Ga<sub>2</sub>S<sub>2</sub>Te [Cc], [100] axis strained by +3%, remaining dimensions unchanged by HSE06 (remark: doubtful: two programs disagree under PBEsol) -> average nearest-neighbour interatomic distance 2.325 angstrom, d<sub>min</sub>(S–first shell) 2.220 angstrom
CuAl<sub>4</sub>Si [I4<sub>1</sub>/amd] by GGA-PBEsol -> density of states within about 0.4 eV of the Fermi energy 0.318 states/eV per atom
MgZn<sub>2</sub>O<sub>3</sub> [P3m1], biaxially strained by +4.5% in the (0001) plane, cell otherwise fixed by r²SCAN -> average nearest-neighbour interatomic distance 2.012 angstrom, d<sub>min</sub>(O–first shell) 2.011 angstrom, largest O–ligand distance in the first coordination shell 2.048 angstrom
ordered Sc<sub>2</sub>P<sub>0.5</sub>As<sub>0.5</sub>Bi [P2/m] by r2SCAN+SOC -> volume per atom 23 Å^3/atom
NaAlTe<sub>2</sub> [C2] by rSCAN -> computed energy gap 2.5 eV
TiPt2S2Se4 [P3m1], on the lattice of HfPt2S2Se4 by optB88-vdW (remark: doubtful: the gap is so narrow that the bands may be crossed or inverted) -> computed energy gap 0.0 eV
ordered PdGe<sub>0.2</sub>Si<sub>0.8</sub> [P4/mmm] by HSE06 (remark: doubtful: it includes the strain energy of another functional's geometry) -> formation enthalpy -0.4 eV/atom
Al<sub>2</sub>B<sub>2</sub>P<sub>3</sub>As [P3m1] by r²SCAN -> length of lattice vector a 3.547 angstrom, unit-cell parameter c 12.10 angstrom, D<sub>calc</sub> 3.067 g/cm^3, average nearest-neighbour interatomic distance 2.127 angstrom, d<sub>min</sub>(B–first shell) 1.985 angstrom, largest B–ligand distance in the first coordination shell 2.144 angstrom
PdNiCuAl [I-4m2] by r²SCAN -> ab-plane ρ × λ 14.35 10⁻¹⁶ Ω m², ρ<sub>0λ</sub> along c 6.465 10⁻¹⁶ Ω m²
MgTiO<sub>3</sub> [Cmcm] by LDA -> electron band mass 1.05 m0
In<sub>2</sub>Ga<sub>2</sub>N<sub>3</sub>As [Pmm2], (010)-plane biaxial strain: +1.2% by r²SCAN -> density of states within about 0.2 eV of the Fermi energy 0.092 states/eV per atom, total energy per atom referenced to zero strain 3.191 meV atom⁻¹, mean in-plane stress σ<sub>∥</sub> (positive = tensile) 2.671 GPa
ZrHf<sub>2</sub>Ru [P4mm], keeping the ZrTa<sub>2</sub>Ru lattice by GGA-PBEsol -> resistivity ρ at 300 K 27 μΩ-cm
BaSr2Ga4O9 [R32] by HLE17 -> electron band mass 0.29 m0
ordered CdS<sub>0.2</sub>Se<sub>0.8</sub> [I-4] by BEEF-vdW -> m<sub>h</sub>* (harmonic average over directions) 0.179 m0
HfNbCN [Pmma] by HSE06 -> computed energy gap 0.0 eV
LiBaSb [P63/mmc] by r²SCAN -> length of lattice vector a 4.923 angstrom, unit-cell parameter c 9.187 angstrom, D<sub>calc</sub> 4.583 g/cm^3, average nearest-neighbour interatomic distance 3.113 angstrom [lab value: a = 4.898, c = 9.014 Å (293 K, diffraction)]